DFT results

MS0 run on V2Cr3 in I4/mmm finished: mean atomic volume = 11.9 Å³/atom
rev-vdW-DF2 run on CrFe2ScN in P4/mmm finished: mean atomic volume = 11.3 Å³/atom
mBEEF run on L12 PdCu3 in Pm-3m finished: mean atomic volume = 12.4 Å³/atom; vs observed: volume 12.56 Å³/atom (diffraction)
PET-OMat-S (machine-learned potential) run on CoInSi in P21/m, +3% biaxial strain in the (010) plane finished: mean atomic volume = 16.3 Å³/atom
DFT-HSE06 run on MgBe2As2 in P-3m1 finished: mean atomic volume = 15.8 Å³/atom
DFT-HSE06 run on KAuTe in F-43m finished: mean atomic volume = 29.7 Å³/atom; vs observed: KAuTe (P63/mmc): volume 30.36 Å³/atom (diffraction)
DFT-r2SCAN run on Ga4AlN2As3 in R3m finished: mean atomic volume = 17.9 Å³/atom
DFT-PBEsol run on YAg3Ge in P4mm finished: mean atomic volume = 19.8 Å³/atom
vdW-DF-cx run on Sr2RuGa in R3m finished: mean atomic volume = 31.2 Å³/atom
DFT-PBEsol run on Ba3Sn2O7 in Cmmm, +2% biaxial strain in the (001) plane finished: mean atomic volume = 16.1 Å³/atom
DFT-PBEsol run on RbLiS in P4/nmm finished: mean atomic volume = 22.9 Å³/atom; vs observed: volume 23.67 Å³/atom (diffraction)
DFT-HSE06 run on Ca6SnO8 in Fm-3m, at 4.5 GPa finished: mean atomic volume = 13.9 Å³/atom
DFT-r2SCAN run on CuAgIn2Se2Te2 in P1 finished: mean atomic volume = 29.1 Å³/atom
DFT (LDA) run on LiSr2NS in P4/mmm finished: mean atomic volume = 19.6 Å³/atom
PET-OMat-S (machine-learned potential) run on ordered In0.4Al0.6As in I-4m2 finished: mean atomic volume = 25.8 Å³/atom
DFT (LDA) run on Sc2NiAl8 in P4/mmm finished: mean atomic volume = 15.8 Å³/atom
MACE-MPA-0 (machine-learned potential) run on Mg2CoSn in P63/mmc finished: mean atomic volume = 18.1 Å³/atom
PBEsol+D3(BJ) run on Ba2SnPbO6 in C2/m finished: mean atomic volume = 14.9 Å³/atom
DFT-r2SCAN run on V3Pd6ZnCd2 in Cmmm (remark: doubtful: the cells may be in different spin or electronic states, so their differences needn't come from the stated change) finished: mean atomic volume = 15.2 Å³/atom
DFT-r2SCAN run on ordered Ba0.75Sr0.25GaSi in P-6m2, -0.75% uniaxial strain along [0001] finished: mean atomic volume = 25.9 Å³/atom
PET-OMat-S (machine-learned potential) run on Ga2SbBi in I-42d finished: mean atomic volume = 31.8 Å³/atom
DFT (LDA) run on LiZn2GaS4 in I-42m, at 5 GPa finished: mean atomic volume = 17.6 Å³/atom
DFT-r2SCAN run on CaAuAs in Cmcm finished: mean atomic volume = 22.4 Å³/atom
DFT (LDA) run on YGaGe2 in P4/mmm finished: mean atomic volume = 18.5 Å³/atom